With PBE, we obtain for AlSb [F-43m] (remark: without LO-TO splitting) a highest-frequency Γ mode without LO–TO splitting of 304 1/cm. In the lab, it shows a highest zone-centre phonon of 319 cm⁻¹ (infrared reststrahlen reflectivity).
Calculations on MgGeN2 [R3m] with PBEsol (remark: without LO-TO splitting) yield a highest-frequency Γ mode without LO–TO splitting of 820 1/cm.
With optB88-vdW, we obtain for alpha-SnO [P4/nmm] (+1.5% biaxial strain in the (001) plane) (remark: doubtful: the pseudopotential, basis or grid may have caused an error; without LO-TO splitting) a highest-frequency Γ mode without LO–TO splitting of 533 1/cm.
With r2SCAN+D3(BJ), we obtain for YPaO₄ [I4₁/amd, tetragonal] (+4.5% biaxial strain in the (001) plane) (remark: without LO-TO splitting) a highest-frequency Γ mode without LO–TO splitting of 639 1/cm.
With MACE-MPA-0 (machine-learned potential), we obtain for SnSiO₄ [F4̄3m, cubic] (remark: without LO-TO splitting) a highest-frequency Γ mode without LO–TO splitting of 1032 1/cm.
With PET-OMat-S (machine-learned potential), we obtain for Pb₂SbNbTe₆ [P3̄m1, trigonal] (remark: without LO-TO splitting) a highest-frequency Γ mode without LO–TO splitting of 149 1/cm.
Calculations on ZnBi₂SiO₆ [R3, rhombohedral] with PBEsol (remark: without LO-TO splitting) yield a highest-frequency Γ mode without LO–TO splitting of 713 1/cm.
Calculations on cubic perovskite RbBiO3 [Pm-3m] (on the lattice of CsBiO3) with PBEsol (remark: without LO-TO splitting) yield a highest-frequency Γ mode without LO–TO splitting of 419 1/cm.
With SevenNet-l3i5 (machine-learned potential), we obtain for Ta₅CrN₆ [P3̄1m, trigonal] (remark: without LO-TO splitting) a highest-frequency Γ mode without LO–TO splitting of 600 1/cm.
Calculations on Ga2PAs [P3m1] with GFN1-xTB (tight binding) (remark: without LO-TO splitting) yield a highest-frequency Γ mode without LO–TO splitting of 301 1/cm.
With PBE+D3(BJ), we obtain for InGaS₂ [P3̄m1, trigonal] (-0.75% biaxial strain in the (0001) plane) (remark: without LO-TO splitting) a highest-frequency Γ mode without LO–TO splitting of 328 1/cm.
With PET-MAD-S 1.6 (machine-learned potential), we obtain for SrZrAs₂ [R3̄m, rhombohedral] (remark: without LO-TO splitting) a highest-frequency Γ mode without LO–TO splitting of 209 1/cm.